At the HSE06 hybrid DFT level, RuPdAs in F-43m shows a computed electronic band gap of 0.00 eV.

According to PBEsol+DMFT, W3MoN4 in Cm has a largest local d moment surviving at long times in the paramagnet of 0.121 μB, a largest equal-time local magnetic moment of any d shell of 1.710 μB and a m*/m_band of 1.045.

According to HSE06 hybrid DFT, Ge2HfZrO6 in Pm has an a of 4.132 Å, a b of 5.780 Å, a cell length c of 5.912 Å, a mass per unit volume of 6.011 g/cm^3, an average nearest-neighbor distance of 1.975 Å and a conventional unit-cell parameter β of 91.77 °.

According to r2SCAN meta-GGA, Ag4In3 in I4/mmm has an a of 3.684 Å, a cell length c of 20.73 Å, a mass per unit volume of 9.158 g/cm^3 and an average nearest-neighbor distance of 2.868 Å.

At the SOGGA11 level, NiCo4Ga3 in P4/mmm shows a volume of 12.3 A^3/atom.

At the DFT-LDA level, Fe7Cr6 in R-3m (under biaxial strain of +2% in the (0001) plane) shows a near-Fermi-level density of states (DOS, window half-width ≈ 0.4 eV) of 1.536 states/eV per atom, a DOS spin polarization near E_F of -0.38 % and a highest spin magnetic moment among all atomic sites of 0.466 μB.

Measurements on HgF (I4/mmm) at ambient pressure find a volume of 18.25 Å³/atom (diffraction). According to r2SCAN+D3(BJ), HgF (mercurous fluoride) in I4/mmm (under 1.5 GPa pressure) has a volume of 17.5 A^3/atom.

At the SG4 level, Zn4SeTe2S in Cm shows an effective mass of electrons of 0.12 mₑ.

According to r2SCAN+rVV10, CoCuAs in F-43m (remark: doubtful: it includes the strain energy of another functional's geometry) has a ΔH_f of 0.12 eV/atom.

According to HSE06+D3, C14H8Se2 in P21/c (at 6 GPa) has a relative volume variation of -22.82 %.

At the DFT (PBEsol) level, FeCoNi2 in Pmm2 (+0.75% shear strain between [001] and [100]) shows a total magnetic moment per atom of 1.36 μB per atom.

At the r2SCAN meta-GGA level, Zr3RuZn2 in P4/mmm shows a computed electronic band gap of 0.00 eV.

According to N12, ZnInPSe in R3m (remark: doubtful) has a static dielectric constant κ of 11.7.

At the MN15-L level, Ca2MgS3 in P-3m1 shows a harmonic average of the effective mass of holes over crystal directions of 0.588 mₑ.

According to r2SCAN+D3(BJ), NbCdI4 in C2/m (+0.75% shear strain between [001] and [010]) has an average nearest-neighbor distance of 2.855 Å, a shortest center-to-vertex distance in the Cd coordination polyhedron of 3.026 Å and a longest Cd–X distance (X = first-shell neighbor) of 3.070 Å.

According to r2SCAN meta-GGA, FePSe in P2_1/c (remark: doubtful: the gap is so narrow that the bands may be inverted) has a harmonic average of the effective mass of holes over crystal directions of 1.071 mₑ.